First-principles data

formula & space group & system & method & result & measured \\
\hline
LiVIrAl & F$\bar{4}$3m, no. 216 & cell parameters taken from LiTaIrAl & DFT-r2SCAN & theoretical E$_{g}$^dir 0.782 eV & - \\
MgGaF$_{5}$ & C2/c, no. 15 & (100) plane strained biaxially by -3.6%, remaining dimensions unchanged & evGW0@r2SCAN & theoretical E$_{g}$^dir 10.92 eV & - \\
Pb$_{4}$S$_{3}$Te & C2/m, no. 12 & uniaxial ε_[100] = +1.5%, ε$_{⊥}$ = 0 & DFT-HSE06 & theoretical E$_{g}$^dir 1.042 eV; strain energy 1.478 meV per atom; applied uniaxial stress (σ > 0 for tension) 1.170 GPa & - \\
HgZn$_{4}$S$_{2}$Te$_{3}$ & R3m, no. 160 & biaxial ε$_{∥}$ = +0.5%, (0001) plane & DFT-HSE06 & theoretical E$_{g}$^dir 0.321 eV & - \\
CIN & P4/nmm, no. 129 & - & DSH & theoretical E$_{g}$^dir 7.612 eV & - \\
Fe2TeSeS2 & Pm & +2% biaxial strain in the (100) plane & DFT-HSE06 & theoretical E$_{g}$^dir 0.620 eV & - \\
CsNa$_{2}$P & Fm$\bar{3}$m, no. 225 & - & DFT-HSE06 & theoretical E$_{g}$^dir 1.603 eV; harmonic mean of the directional hole effective masses 0.339 m_e & - \\
Ca$_{2}$Hf$_{2}$ZrO$_{8}$ & C2/m, no. 12 & - & evGW0@PBEsol & theoretical E$_{g}$^dir 6.526 eV & - \\
Tl$_{2}$SnCl$_{6}$ & Fm$\bar{3}$m, no. 225 & biaxial ε$_{∥}$ = +1.5%, (001) plane & HSE06@PBE & theoretical E$_{g}$^dir 3.646 eV & - \\
RbTaO3 & Pm-3m & on the lattice of KTaO3 & r2SCAN0 & theoretical E$_{g}$^dir 4.989 eV & - \\
AgBGeS$_{4}$ & I$\bar{4}$, no. 82 & - & DD-RSH-CAM & theoretical E$_{g}$^dir 3.691 eV; median of the optical transition energies 7.285 eV & - \\
Pd$_{2}$GeO$_{6}$ & C2/m, no. 12 & - & HSE06+D3(BJ) & theoretical E$_{g}$^dir 3.142 eV & - \\
rocksalt YN & Fm$\bar{3}$m, no. 225 & - & QSGW & theoretical E$_{g}$^dir 1.858 eV & smallest direct gap 1.45 eV (powder, optical absorption edge) \\
MgAl$_{2}$GeO$_{6}$ & P$\bar{3}$m1, no. 164 & biaxial ε$_{∥}$ = -1.6%, (0001) plane & GW (G0W0 from HSE06) & theoretical E$_{g}$^dir 3.764 eV & - \\
Mg$_{2}$SnCdSe$_{4}$ & C2/m, no. 12 & biaxial ε$_{∥}$ = +1.5%, (010) plane & DFT-HSE06 & theoretical E$_{g}$^dir 2.152 eV; strain energy 3.480 meV per atom; mean in-plane stress σ$_{∥}$ (positive = tensile) 1.662 GPa & - \\
Ge$_{7}$S$_{2}$SeTe$_{4}$ & R3m, no. 160 & - & DFT-PBEsol & theoretical E$_{g}$^dir 0.398 eV & - \\
Ga$_{2}$InPAs$_{2}$ & P3m1, no. 156 & - & N12-SX & theoretical E$_{g}$^dir 1.087 eV & - \\
PbHfS$_{3}$ & Pnma, no. 62 & - & sX-LDA & theoretical E$_{g}$^dir 1.416 eV & - \\
orthorhombic SiS2 & Ibam & -1% uniaxial strain along [001] & PBEsol+D3(BJ) & theoretical E$_{g}$^dir 3.258 eV & - \\
C$_{28}$H$_{16}$N$_{2}$ & C2/c, no. 15 & under an applied pressure of 1.5 GPa & r2SCAN+D4 & theoretical E$_{g}$^dir 1.624 eV & - \\
C4H8N2O2Se & P-1 & at 4.5 GPa & r2SCAN+D3(BJ)-ATM & theoretical E$_{g}$^dir 2.402 eV & - \\
BaCa$_{2}$Sc$_{4}$O$_{9}$ & R$\bar{3}$m, no. 166 & - & DFT-HSE06 & theoretical E$_{g}$^dir 3.887 eV & - \\
BeMg$_{2}$SeTe$_{2}$ & Imm2, no. 44 & biaxial ε$_{∥}$ = -2.4%, (010) plane & GLLB-SC & theoretical E$_{g}$^dir 2.860 eV & - \\
PbSnMgSe3 & I4mm & - & HSEsol & theoretical E$_{g}$^dir 0.678 eV & - \\
LuAlH$_{6}$ & R$\bar{3}$m, no. 166 & under an applied pressure of 2 GPa & optPBE-vdW & theoretical E$_{g}$^dir 3.023 eV & - \\
KGaTe$_{2}$ & I$\bar{4}$2d, no. 122 & - & MN15 & theoretical E$_{g}$^dir 3.111 eV & - \\
SrAsH & R3m, no. 160 & (0001) plane strained biaxially by +1.5%, remaining dimensions unchanged & B1WC & theoretical E$_{g}$^dir 2.308 eV; median of the optical transition energies 5.365 eV & - \\
α-NbO$_{2}$ & I4$_{1}$/a, no. 88 & under an applied pressure of 1.5 GPa & AM05 & theoretical E$_{g}$^dir 0.443 eV & - \\
HfPt$_{2}$S$_{2}$Se$_{4}$ & P$\bar{3}$m1, no. 164 & - & N12-SX & theoretical E$_{g}$^dir 1.316 eV & - \\
CsSn2Br5 & I4/mcm & -1.5% uniaxial strain along [110] & DFT-r2SCAN & theoretical E$_{g}$^dir 2.869 eV & unstrained CsSn2Br5 (I4/mcm): band gap 3.3 eV (powder, diffuse reflectance) \\
C11H15AgCl2N2O2 & P1 & - & DFT-PBEsol & theoretical E$_{g}$^dir 0.812 eV & - \\
chalcopyrite AgGaS$_{2}$ & - & biaxial ε$_{∥}$ = -0.8%, (100) plane & evGW0@r2SCAN & theoretical E$_{g}$^dir 2.428 eV & unstrained AgGaS2 (I-42d): band gap 2.7 eV (300 K, thermal gap) \\